Calculated properties

HSE06 predicts that a neutral S vacancy in AgC2N2H4S in P-1 (60-atom cell) has a calculated widest gap in the density of states around E$_{F}$ of 4.471 eV and a calculated E$_{gap}$ (HOMO-LUMO) of 4.471 eV.
MS2 gives neutral antisite La on the Fe sublattice ($\mathrm{La_{Fe}}$) in La$_{2}$FeAlO$_{6}$ in R$\bar{3}$, no. 148 (40-atom cell) (remark: not the ground state) a calculated widest gap in the density of states around E$_{F}$ of 1.787 eV and a calculated E$_{gap}$ (HOMO-LUMO) of 1.787 eV.
HISS predicts that hexagonal InGaO$_{3}$ in P6$_{3}$/mmc, no. 194 has a calculated widest gap in the density of states around E$_{F}$ of 4.356 eV and a calculated E$_{gap}$ (HOMO-LUMO) of 4.356 eV. In experiments on InGaO3 (β-Ga2O3 type, C2/m), the band gap is 3.3 eV (approximate).
HSE06 predicts that an Ag atom occupying a Sr lattice site ($\mathrm{Ag_{Sr}}$) in SrSnSeTe in Pmm2, no. 25 (1 in 8) has a calculated widest gap in the density of states around E$_{F}$ of 0.583 eV and a calculated E$_{gap}$ (HOMO-LUMO) of 0.000 eV.
HSE06 predicts that an In atom occupying a Pd lattice site ($\mathrm{In_{Pd}}$) in La$_{2}$Pd$_{2}$O$_{5}$ in P4$_{2}$/m, no. 84 (1 in 8) has a calculated widest gap in the density of states around E$_{F}$ of 1.766 eV, a calculated E$_{gap}$ (HOMO-LUMO) of 1.766 eV, a total spin moment per cell of 1 μ_B and a maximum local spin moment of 0.681 μ_B.
TPSSh predicts that MgI$_{2}$ in P3m1, no. 156 has a calculated widest gap in the density of states around E$_{F}$ of 4.341 eV and a calculated E$_{gap}$ (HOMO-LUMO) of 4.341 eV.
r2SCAN gives a neutral Ta-on-Na antisite in NaSr3TaO6 in R-3c (44-atom cell) a calculated widest gap in the density of states around E$_{F}$ of 2.624 eV and a calculated E$_{gap}$ (HOMO-LUMO) of 0.866 eV.
HSE06 predicts that a Ta atom occupying an Y lattice site ($\mathrm{Ta_{Y}}$) in thortveitite-type Y$_{2}$Si$_{2}$O$_{7}$ (1 in 6) has a calculated widest gap in the density of states around E$_{F}$ of 4.485 eV, a calculated E$_{gap}$ (HOMO-LUMO) of 1.791 eV, a total spin moment per cell of 2 μ_B and a maximum local spin moment of 1.052 μ_B.
HSE06 gives neutral antisite Te on the Cd sublattice ($\mathrm{Te_{Cd}}$) (site 3 of 5) in Cd$_{5}$STe$_{4}$ in Cm, no. 8 (30-atom cell) a calculated widest gap in the density of states around E$_{F}$ of 1.288 eV and a calculated E$_{gap}$ (HOMO-LUMO) of 1.288 eV.
r2SCAN+D3(BJ) gives Hf$_{2}$SnGeO$_{8}$ in P2/m, no. 10 a calculated widest gap in the density of states around E$_{F}$ of 2.692 eV and a calculated E$_{gap}$ (HOMO-LUMO) of 2.692 eV.
r2SCAN predicts that Ge2SSe in Cm (remark: doubtful: it relaxed to a cell whose proportions differ from the given one's by over 8%) has a calculated widest gap in the density of states around E$_{F}$ of 0.300 eV and a calculated E$_{gap}$ (HOMO-LUMO) of 0.300 eV. In the lab, Ge2SSe (alloy, Pnma) shows a band gap of 1.28 eV (optical absorption).
MS0 gives an Au atom occupying a Sn lattice site ($\mathrm{Au_{Sn}}$) in Ag$_{2}$SnSiTe$_{4}$ in Fmm2, no. 42 (1 in 4) a calculated widest gap in the density of states around E$_{F}$ of 0.330 eV and a calculated E$_{gap}$ (HOMO-LUMO) of 0.000 eV.
r2SCAN+D3(BJ) gives Cl at the S position (site 2 of 3) in La3AgSnS7 in P6_3 (1/14 substitution) a calculated widest gap in the density of states around E$_{F}$ of 0.963 eV and a calculated E$_{gap}$ (HOMO-LUMO) of 0.535 eV.
DD-PBE0 predicts that FrRuF6 in R-3m has a calculated widest gap in the density of states around E$_{F}$ of 7.104 eV, a calculated E$_{gap}$ (HOMO-LUMO) of 7.104 eV and a maximum local spin moment of 2.012 μ_B.
HSE06 predicts that Ca$_{3}$SiO in Imma, no. 74 has a calculated widest gap in the density of states around E$_{F}$ of 0.592 eV and a calculated E$_{gap}$ (HOMO-LUMO) of 0.592 eV. In the lab, it shows a band gap of 0.87 eV (powder, diffuse reflectance).
HSE06 gives neutral interstitial Cs ($\mathrm{Cs_{i}}$) in CsMg$_{4}$As$_{3}$ in P4/mmm, no. 123 (32-atom cell) a calculated widest gap in the density of states around E$_{F}$ of 1.810 eV and a calculated E$_{gap}$ (HOMO-LUMO) of 0.000 eV.